{"formula": "zinc-blende GaP", "sg": "F-43m", "xc": "r²SCAN", "largest principal value of the r2SCAN BTE lattice thermal conductivity tensor at 300 K [W/m-K]": 102.30}
{"formula": "monoclinic Ag₂MgGeO₄", "sg": "Pc", "case": "temperature: 300", "xc": "r²SCAN", "largest principal value of the r2SCAN BTE lattice thermal conductivity tensor at 300 K [W/m-K]": 0.81, "r2SCAN-BTE orientationally averaged lattice thermal conductivity at 300 K in the isotopically pure limit [W/m-K]": 0.75, "four-phonon contribution to the total scattering rate of heat-carrying phonons at 300 K (BTE, r2SCAN) [%]": 32.9, "thermal-conductivity-weighted median phonon mean free path at 300 K from r2SCAN BTE calculations [nm]": 1.2, "aa component of the lattice thermal conductivity tensor at 300 K (BTE with r2SCAN force constants) [W/m-K]": 0.81, "κL along b at 300 K (r2SCAN, phonon BTE) [W/m-K]": 0.67}
{"formula": "monoclinic BeSnAsP", "sg": "Cc", "xc": "r²SCAN", "largest principal value of the r2SCAN BTE lattice thermal conductivity tensor at 300 K [W/m-K]": 29.37}
{"formula": "triclinic ordered Ga₁.₇₅Al₀.₂₅O₃", "sg": "P-1", "xc": "r²SCAN", "largest principal value of the r2SCAN BTE lattice thermal conductivity tensor at 300 K [W/m-K]": 16.11}
{"formula": "tetragonal ordered AlSb₀.₅P₀.₅", "sg": "I-42d", "xc": "r²SCAN", "largest principal value of the r2SCAN BTE lattice thermal conductivity tensor at 300 K [W/m-K]": 32.11}
{"formula": "Na2PdS2", "sg": "Cmc21", "xc": "r2SCAN+rVV10", "largest principal value of the r2SCAN BTE lattice thermal conductivity tensor at 300 K [W/m-K]": 6.04}
{"formula": "tetragonal Zr₃GeO₈", "sg": "I-42m", "xc": "r²SCAN", "largest principal value of the r2SCAN BTE lattice thermal conductivity tensor at 300 K [W/m-K]": 4.76}
{"formula": "X2-Lu₂SiO₅", "sg": "C2/c", "xc": "r²SCAN", "largest principal value of the r2SCAN BTE lattice thermal conductivity tensor at 300 K [W/m-K]": 3.66}
{"formula": "Cd3Te2S", "sg": "P3m1", "xc": "r²SCAN", "largest principal value of the r2SCAN BTE lattice thermal conductivity tensor at 300 K [W/m-K]": 3.65, "r2SCAN-BTE orientationally averaged lattice thermal conductivity at 300 K in the isotopically pure limit [W/m-K]": 3.64, "four-phonon contribution to the total scattering rate of heat-carrying phonons at 300 K (BTE, r2SCAN) [%]": 27.2, "thermal-conductivity-weighted median phonon mean free path at 300 K from r2SCAN BTE calculations [nm]": 115.4, "aa component of the lattice thermal conductivity tensor at 300 K (BTE with r2SCAN force constants) [W/m-K]": 3.65, "κL along b at 300 K (r2SCAN, phonon BTE) [W/m-K]": 3.65}
{"formula": "tetragonal CdZnGe₂P₄", "sg": "I-4", "xc": "r²SCAN", "largest principal value of the r2SCAN BTE lattice thermal conductivity tensor at 300 K [W/m-K]": 19.45}
{"formula": "monoclinic BeGeSbP", "sg": "Cc", "case": "temperature: 300, grain: 2", "xc": "r²SCAN", "largest principal value of the r2SCAN BTE lattice thermal conductivity tensor at 300 K [W/m-K]": 33.82, "r2SCAN-BTE orientationally averaged lattice thermal conductivity at 300 K in the isotopically pure limit [W/m-K]": 34.11, "four-phonon contribution to the total scattering rate of heat-carrying phonons at 300 K (BTE, r2SCAN) [%]": 5.8, "thermal-conductivity-weighted median phonon mean free path at 300 K from r2SCAN BTE calculations [nm]": 407.5, "aa component of the lattice thermal conductivity tensor at 300 K (BTE with r2SCAN force constants) [W/m-K]": 32.19, "κL along b at 300 K (r2SCAN, phonon BTE) [W/m-K]": 30.89}
{"formula": "chalcopyrite CuGaTe₂", "case": "temperature: 300", "xc": "r²SCAN", "largest principal value of the r2SCAN BTE lattice thermal conductivity tensor at 300 K [W/m-K]": 11.87, "r2SCAN-BTE orientationally averaged lattice thermal conductivity at 300 K in the isotopically pure limit [W/m-K]": 12.09, "four-phonon contribution to the total scattering rate of heat-carrying phonons at 300 K (BTE, r2SCAN) [%]": 15.0, "thermal-conductivity-weighted median phonon mean free path at 300 K from r2SCAN BTE calculations [nm]": 172.0, "aa component of the lattice thermal conductivity tensor at 300 K (BTE with r2SCAN force constants) [W/m-K]": 11.87, "κL along b at 300 K (r2SCAN, phonon BTE) [W/m-K]": 11.87, "observed": "thermal conductivity = 7.4 W/(m K) (300 K)"}
{"formula": "B3 BeTe", "xc": "r²SCAN", "largest principal value of the r2SCAN BTE lattice thermal conductivity tensor at 300 K [W/m-K]": 77.25}
{"formula": "monoclinic Ho₂C₂Te", "sg": "C2/c", "case": "temperature: 300, grain: 1", "xc": "r²SCAN", "remark": "without scattering by electrons; metallic, and in good metals electrons carry most of the heat; the lattice part leaves out scattering by electrons, so may be too high", "largest principal value of the r2SCAN BTE lattice thermal conductivity tensor at 300 K [W/m-K]": 2.75, "r2SCAN-BTE orientationally averaged lattice thermal conductivity at 300 K in the isotopically pure limit [W/m-K]": 2.23, "aa component of the lattice thermal conductivity tensor at 300 K (BTE with r2SCAN force constants) [W/m-K]": 2.52, "κL along b at 300 K (r2SCAN, phonon BTE) [W/m-K]": 1.80, "lattice thermal conductivity along [001] at 300 K obtained by solving the BTE with r2SCAN force constants [W/m-K]": 2.18}
{"formula": "Mg2GaPN4", "sg": "Pmn21", "xc": "r²SCAN", "largest principal value of the r2SCAN BTE lattice thermal conductivity tensor at 300 K [W/m-K]": 50.48}
{"formula": "tetragonal CuGa₃As₂Te₂", "sg": "P-4m2", "xc": "r2SCAN+rVV10", "largest principal value of the r2SCAN BTE lattice thermal conductivity tensor at 300 K [W/m-K]": 15.56}
{"formula": "defect chalcopyrite CdAl₂Te₄", "xc": "r2SCAN+rVV10", "largest principal value of the r2SCAN BTE lattice thermal conductivity tensor at 300 K [W/m-K]": 3.79}
{"formula": "Ga2SiTe", "sg": "I-42d", "xc": "r²SCAN", "largest principal value of the r2SCAN BTE lattice thermal conductivity tensor at 300 K [W/m-K]": 12.26, "bulk-normalised phonon thermal conductivity κph/κph,bulk at grain size d = 50 nm and T = 300 K (r2SCAN) [%]": 33.8}
{"formula": "h-YInO₃", "xc": "r²SCAN", "largest principal value of the r2SCAN BTE lattice thermal conductivity tensor at 300 K [W/m-K]": 13.32}
{"formula": "rhombohedral Al₄B₆O₁₅", "sg": "R3", "xc": "r²SCAN", "largest principal value of the r2SCAN BTE lattice thermal conductivity tensor at 300 K [W/m-K]": 23.90}
{"formula": "RuP4", "sg": "C2221", "xc": "r²SCAN", "largest principal value of the r2SCAN BTE lattice thermal conductivity tensor at 300 K [W/m-K]": 31.70}
{"formula": "rhombohedral InGeSe", "sg": "R-3m", "xc": "r2SCAN+rVV10", "largest principal value of the r2SCAN BTE lattice thermal conductivity tensor at 300 K [W/m-K]": 16.22}
{"formula": "BiAlTeO6", "sg": "P-31c", "case": "temperature: 300", "xc": "r²SCAN", "largest principal value of the r2SCAN BTE lattice thermal conductivity tensor at 300 K [W/m-K]": 7.25, "r2SCAN-BTE orientationally averaged lattice thermal conductivity at 300 K in the isotopically pure limit [W/m-K]": 6.58, "four-phonon contribution to the total scattering rate of heat-carrying phonons at 300 K (BTE, r2SCAN) [%]": 6.9, "thermal-conductivity-weighted median phonon mean free path at 300 K from r2SCAN BTE calculations [nm]": 23.3, "aa component of the lattice thermal conductivity tensor at 300 K (BTE with r2SCAN force constants) [W/m-K]": 7.25, "κL along b at 300 K (r2SCAN, phonon BTE) [W/m-K]": 7.25}
{"formula": "monoclinic CaV₂O₆", "sg": "C2/m", "case": "temperature: 300", "xc": "r²SCAN", "largest principal value of the r2SCAN BTE lattice thermal conductivity tensor at 300 K [W/m-K]": 6.81, "r2SCAN-BTE orientationally averaged lattice thermal conductivity at 300 K in the isotopically pure limit [W/m-K]": 4.17, "four-phonon contribution to the total scattering rate of heat-carrying phonons at 300 K (BTE, r2SCAN) [%]": 12.2, "thermal-conductivity-weighted median phonon mean free path at 300 K from r2SCAN BTE calculations [nm]": 4.2, "aa component of the lattice thermal conductivity tensor at 300 K (BTE with r2SCAN force constants) [W/m-K]": 2.44, "κL along b at 300 K (r2SCAN, phonon BTE) [W/m-K]": 6.81}